DFT results

GGA-PBEsol run on trigonal AlAgS2 (P3m1), +0.5% [11-20] uniaxial strain finished: strain energy = 0.139 meV per atom, uniaxial normal stress (compression negative) = 0.524 GPa
GGA-PBEsol run on orthorhombic tridymite (SiO2) (C2221), +0.8% biaxial strain in the (010) plane finished: mean atomic volume = 15.5 Å^3/atom [lab value: unstrained SiO2 (C2221): volume 15.08 Å³/atom (diffraction)]
r²SCAN run on cubic CoCa3O (Pm-3m) finished: bulk modulus B = 51 GPa
MACE-MPA-0+D3(BJ) (machine-learned potential) run on YScN2 (C2), +2% biaxial strain in the (010) plane finished: mean atomic volume = 13.3 Å^3/atom
GGA-PBEsol run on K2NiF4-type TiSr2O4, +3% [110] uniaxial strain finished: average Poisson strain = -0.699 %
SevenNet-0 (machine-learned potential) run on Ru3Ni (Imm2) finished: E_f = 0.12 eV/atom
GGA-PBEsol run on cubic GaCo3 (Fm-3m) finished: E_f = -0.09 eV/atom
PET-OMat-S (machine-learned potential) run on tetragonal Ni3PtFe2 (P4/mmm) finished: bulk modulus B = 192 GPa
WC run on tetragonal Nb2BaLi2O7 (I4/mmm) finished: mean atomic volume = 12.0 Å^3/atom
HISS run on NiPd5Si3 (I-4m2) finished: N(E) within ~0.2 eV of E_F = 0.339 states/eV per atom
AM05 run on NaCd2AlTe4 (I-42m) finished: hole effective mass (harmonic mean over directions) = 0.312 m_e
r²SCAN run on orthorhombic NiFe13 (Amm2), (100) biaxial strain, ε = +1.5% (remark: doubtful: it relaxed to a cell whose proportions differ from the given one's by over 8%) finished: mean atomic volume = 12.3 Å^3/atom
HSE run on U2NiZnSn2 (P-6m2), +3% biaxial strain in the (0001) plane, other dimensions held (remark: doubtful: the result may have an error that comes from the set-up or the analysis) finished: largest on-site spin moment = 2.408 Bohr magnetons
DFT-LDA run on triclinic C14H8Fe2N6O4S4 (P-1) finished: computed bandgap = 0.95 eV
PET-MAD-S 1.6 (machine-learned potential) run on HfTi7S8 (P-6m2) finished: E_f = -1.68 eV/atom
evGW0@r2SCAN run on PbHgSe2 (I-42d) finished: computed bandgap = 1.64 eV